DFT results

| compound | symmetry | case | functional | remark | result | lab value |
|---|---|---|---|---|---|---|
| tetragonal RhAuIn4 (101) | P4/mmm, no. 123 | 7.4 Å thick | BEEF-vdW | doubtful | density of states within about 0.2 eV of the Fermi level 0.529 states/eV per atom | - |
| tetragonal Ca4ZrPd5 | P4/mmm, no. 123 | - | HSE06 | doubtful | density of states within about 0.2 eV of the Fermi level 0.349 states/eV per atom | - |
| TaMoO4 | Cmmm | (100) surface, 13.9 Å film | BEEF-vdW | - | density of states within about 0.2 eV of the Fermi level 0.493 states/eV per atom | - |
| cubic ZrCu2Ga | Fm-3m, no. 225 | - | HISS | - | density of states within about 0.2 eV of the Fermi level 0.218 states/eV per atom; mean Fermi velocity 10.02 10⁵ m/s | - |
| orthorhombic WMo2Si6 (001) | Fmmm, no. 69 | 13.6 Å thick | LDA | - | density of states within about 0.2 eV of the Fermi level 0.374 states/eV per atom | - |
| tetragonal La4CoTe2 | I4/mmm, no. 139 | - | PBEsol | - | density of states within about 0.2 eV of the Fermi level 0.791 states/eV per atom; shear modulus (Hill average) 24.79 GPa; Young's modulus (Hill average) 65.17 GPa; elastic constant C11 100.6 GPa; elastic constant C12 40.96 GPa; elastic constant C13 31.72 GPa | - |
| Ca3MnGa3Ge2 | - | (10-10) film, around 12 Å in thickness, indices relative to the ordered structure's axes, outermost Ca exchanged for Y | r2SCAN | - | density of states within about 0.2 eV of the Fermi level 0.336 states/eV per atom; spin polarisation near the Fermi level -28.30 %; largest spin moment on one atom 3.863 μB | - |
| hexagonal AuBi (10-10) | P63/mmc, no. 194 | 15.9 Å thick | r2SCAN | - | density of states within about 0.2 eV of the Fermi level 0.384 states/eV per atom | - |
| Sc2Pd2Sn | R-3m | - | HSE06 | - | density of states within about 0.2 eV of the Fermi level 0.140 states/eV per atom | - |
| PtIn5 | I4/mcm | (100) surface, 7.0 Å film | HSE06 | - | density of states within about 0.2 eV of the Fermi level 0.360 states/eV per atom | - |
| cubic PtCuAl (110) | F-43m, no. 216 | 8.2 Å thick | optB88-vdW | - | density of states within about 0.2 eV of the Fermi level 0.389 states/eV per atom | - |
| tetragonal In4SbTe3 (100) | I4/mmm, no. 139 | 6.1 Å thick | HSE06 | - | density of states within about 0.2 eV of the Fermi level 0.242 states/eV per atom | - |
| Ti5RuFe4 | P4/mmm | (110) surface, 6.3 Å film | PBEsol | - | density of states within about 0.2 eV of the Fermi level 1.045 states/eV per atom; spin polarisation near the Fermi level -33.68 %; largest spin moment on one atom 1.101 μB | - |
| hexagonal Ta2MoCrN4 | P-6m2, no. 187 | - | vdW-DF2 | - | density of states within about 0.2 eV of the Fermi level 0.449 states/eV per atom | - |
| CuSn2 | Pnma | (001) surface, 5.9 Å film | HISS+SOC | - | density of states within about 0.2 eV of the Fermi level 0.367 states/eV per atom | - |
| tetragonal BaMn2Ge2 | I4/mmm, no. 139 | - | PBEsol+SOC | - | density of states within about 0.2 eV of the Fermi level 0.609 states/eV per atom; largest spin moment on one atom 2.274 μB; largest orbital moment on one atom, in size 0.029 μB | ordered moment 3.66 μB (for Mn, 2 K, neutron powder diffraction) |
| hexagonal NbTe2 | P63/mmc, no. 194 | sheet, layer number N = 1 | r²SCAN+D3(BJ) | - | density of states within about 0.2 eV of the Fermi level 0.737 states/eV per atom | - |
| tetragonal ZrTa2N (100) | P4/nmm, no. 129 | 8.2 Å thick | HSE06 | - | density of states within about 0.2 eV of the Fermi level 0.595 states/eV per atom | - |
| CaCu4P2 | P42/mnm | (001) surface, 7.5 Å film | SOGGA | - | density of states within about 0.2 eV of the Fermi level 0.425 states/eV per atom | - |
| cubic BaPtGa (001) | P213, no. 198 | 10.2 Å thick | r²SCAN+rVV10+SOC | - | density of states within about 0.2 eV of the Fermi level 0.464 states/eV per atom | - |
| tetragonal Y5Ir4In (110) | P4/mmm, no. 123 | 7.1 Å thick | HSE06 | doubtful | density of states within about 0.2 eV of the Fermi level 0.399 states/eV per atom | - |
| Ir2PdGa3 | P4/mmm | (110) surface, 8.2 Å film | PBEsol | doubtful | density of states within about 0.2 eV of the Fermi level 0.530 states/eV per atom | - |
| tetragonal CaPtAuAl2 (100) | P4/nmm, no. 129 | 8.6 Å thick | HISS+SOC | doubtful | density of states within about 0.2 eV of the Fermi level 0.439 states/eV per atom | - |
| orthorhombic TiIrGe (010) | Pnma, no. 62 | 5.9 Å thick | HSE06 | - | density of states within about 0.2 eV of the Fermi level 0.467 states/eV per atom | - |
| tetragonal YAuCuSi2 (100) | I-4m2, no. 119 | 12.1 Å thick | r²SCAN+SOC | doubtful | density of states within about 0.2 eV of the Fermi level 0.311 states/eV per atom | - |
| trigonal PtAgBi2 | P-3m1, no. 164 | - | r2SCAN | - | density of states within about 0.2 eV of the Fermi level 0.341 states/eV per atom; mean Fermi velocity 7.874 10⁵ m/s | - |
| Ga5AlN3As3 | P31m | (10-10) surface, 16.0 Å film | r2SCAN | - | density of states within about 0.2 eV of the Fermi level 0.033 states/eV per atom | - |
| monoclinic Cr4Fe | C2/m, no. 12 | - | r2SCAN | - | density of states within about 0.2 eV of the Fermi level 0.647 states/eV per atom; spin polarisation near the Fermi level 22.67 %; largest spin moment on one atom 2.527 μB | - |
| TaNi3 | - | (0001) film, approximately 13 Å thick, with Fe on the outermost Ni sites | HSE06 | doubtful: the result may owe much to the strain of another method's geometry | density of states within about 0.2 eV of the Fermi level 0.329 states/eV per atom; spin polarisation near the Fermi level -13.37 % | - |
| cubic MgTaRu2 (110) | Fm-3m, no. 225 | 4.4 Å thick | LDA | - | density of states within about 0.2 eV of the Fermi level 1.374 states/eV per atom | - |
| orthorhombic AgAl3 | Pmmn, no. 59 | - | r²SCAN+rVV10 | - | density of states within about 0.2 eV of the Fermi level 0.280 states/eV per atom | - |
| tetragonal Y2Pt2In (100) | P4/mbm, no. 127 | 15.4 Å thick | PBEsol | doubtful | density of states within about 0.2 eV of the Fermi level 0.597 states/eV per atom | - |